DFT results

As measured, Pb3Y5 (P63/mcm) has a formation enthalpy of -519 kJ/mol (give or take 0.037, by direct synthesis calorimetry). We ran vdW-DF3-opt2 on Pb₃Y₅ (P6₃/mcm, no. 193) and found that its formation energy is -0.63 eV per atom.
When LaB4 (P4/mbm) is measured, a = 7.324, c = 4.181 Å. We ran HSEsol on LaB₄ (P4/mbm, no. 127) and found that its lattice constant a is 7.262 Å and its lattice constant c is 4.151 Å.
When LiAlO2 (P41212) is calculated with revPBE, the calculated least direct gap is 4.61 eV.
As measured, GaCd2AgS4 (Pmn21) has a band gap of 2.28 eV (single crystal, 297 K, optical absorption edge). We ran an optimally tuned hybrid with spin-orbit coupling on GaCd₂AgS₄ (Pmn2₁, no. 31) (on the r2SCAN structure) and found that its calculated least direct gap is 2.66 eV.
When SnCd₂O₄ (Pbam, no. 55) (on the r2SCAN structure) is calculated with G0W0 from PBE, the calculated least direct gap is 1.88 eV.
In the lab, ZrGeTe4 (Cmc21) shows an optical gap of 0.5 eV (roughly, an indirect gap, at room temperature, from a Tauc plot, on bulk flakes). We ran r²SCAN0 on ZrGeTe₄ (Cmc2₁, no. 36) and found that its calculated band gap is 1.68 eV.
When AuHf₂ (I4/mmm, no. 139) is calculated with LDA, the formation energy is -0.46 eV per atom.
Experiment gives Ba2NiWO6 (Fm-3m) a band gap of 3.2 eV (powder, UV-visible diffuse reflectance). We ran AM05 on Ba2NiWO6 (Fm-3m) and found that its calculated band gap is 1.24 eV.